SevenNet-l3i5 (machine-learned potential) run on ordered Ga0.5Al0.5Sb (P-4m2) finished: formation enthalpy = -0.15 eV/atom
MACE-MPA-0 (machine-learned potential) run on CrMoC2 (P-3m1) finished: lowest q = 0 optical phonon frequency ν_opt (minus sign if imaginary) = 159.7 cm-1
r²SCAN run on ordered Sn0.5Ge0.5 (P3m1) finished: polycrystalline shear modulus in the Voigt-Reuss-Hill approximation = 30.98 GPa, Young's modulus (Voigt–Reuss–Hill average) = 77.71 GPa, second-order elastic constant C11 = 93.52 GPa, second-order elastic constant C12 = 32.94 GPa, second-order elastic constant C13 = 27.11 GPa, second-order elastic constant C33 = 113.6 GPa
GGA-PBEsol run on NaAgClBr (P3m1) finished: volume = 29.1 Å³ per atom
GGA-PBE run on SnGaFe6 (P-6m2), at 5 GPa finished: dilatation ΔV/V = -2.989 %
r²SCAN run on NiW (P4/mmm), -2.4% biaxial strain in the (001) plane finished: average Fermi velocity = 4.025 10⁵ m/s
r2SCAN+D3(BJ) run on ordered TiSSe0.25Te0.75 (Pm), on the lattice of Mo4S4SeTe3 finished: avg. NN distance rNN = 2.471 Å, ⟨dNN⟩ (Ti site, 6-fold coordination) = 2.547 Å
GGA-PBEsol run on Al2YLuO6 (R32), +1% biaxial strain in the (10-10) plane (remark: doubtful: the cells may differ in a second way, such as a distortion that only some of them made, so their differences needn't come from the stated change) finished: volume = 10.1 Å³ per atom
revPBE run on NiAs3 (Im-3), on the lattice of NiP3 finished: density of states within about 0.4 eV of the Fermi energy = 0.431 states/eV per atom
GGA-PBEsol run on Ba4ScSbTa2O12 (P4/mmm), +1% uniaxial strain along [110] finished: average lateral strain = -0.233 %
r²SCAN run on diamond (carbon), -1.5% biaxial strain in the (001) plane, other dimensions held finished: hole conductivity effective mass (directional harmonic mean) = 0.316 m_0, elastic strain energy = 10.06 meV/atom, average in-plane stress (σxx + σyy)/2 (tensile > 0) = -19.65 GPa [measured: unstrained C (diamond, Fd-3m): hole mass 0.75 m_e (Hall effective mass)]
GGA-PBEsol run on ordered RuGe0.5Si0.5 (P2_1) finished: volume = 13.5 Å³ per atom
PET-OMAD-S (machine-learned potential) run on GaIn2P3 (Imm2), -1.6% uniaxial strain along [010] finished: volume = 23.4 Å³ per atom
GGA-PBEsol run on wurtzite mercury telluride (P6_3mc), -1.5% biaxial strain in the (11-20) plane finished: volume = 35.2 Å³ per atom [measured: unstrained HgTe (F-43m): volume 33.70 Å³/atom (diffraction)]
GGA-PBEsol run on NiPt2Co (Cmmm) finished: lattice parameter along the a axis = 5.346 Å, lattice parameter b = 7.219 Å, lattice constant c = 2.671 Å, ρ = 16.36 g cm⁻³, avg. NN distance rNN = 2.613 Å, shortest Pt–neighbor distance in the first coordination shell = 2.613 Å
r²SCAN run on CdPb2SeTe2 (I4mm), +1% biaxial strain in the (001) plane finished: volume = 31.4 Å³ per atom
SevenNet-0+D3(BJ) (machine-learned potential) run on InY2N3 (Immm) finished: lowest q = 0 optical phonon frequency ν_opt (minus sign if imaginary) = 104.3 cm-1
r²SCAN run on PtCoRu2Si8 (R3m) (remark: doubtful: it includes the strain energy of another functional's geometry) finished: formation enthalpy = -0.35 eV/atom
MACE-MPA-0 (machine-learned potential) run on Co4MoTi (F-43m) finished: B0 = 175 GPa
PBE+U run on CuGd3GeS7 (P6_3) finished: max. atomic spin moment ms = 6.860 μ_B
r2SCAN+rVV10 run on ScTeCl, sheet, -2% uniaxial strain along a shortest lattice vector finished: electron effective mass m* = 0.90 m_0
GGA-PBE run on Ge5C3 (P-43m), +1% uniaxial strain along [001] (remark: without LO-TO splitting) finished: top zone-centre optical mode = 592 cm-1
SevenNet-0 (machine-learned potential) run on PtSb2 (P-3m1) (remark: doubtful: it relaxed to a cell whose proportions differ from the given one's by over 8%) finished: volume = 25.4 Å³ per atom [measured: PtSb2 (Pa-3): volume 22.28 Å³/atom (diffraction)]
GGA-PBE run on YbReMnSb2 (P3m1), +1.5% uniaxial strain along [0001] finished: lattice parameter along the a axis = 3.950 Å, lattice constant c = 8.564 Å, ρ = 9.440 g cm⁻³, avg. NN distance rNN = 2.739 Å, shortest Sb–neighbor distance in the first coordination shell = 2.662 Å, longest Sb bond length in the first coordination shell = 2.745 Å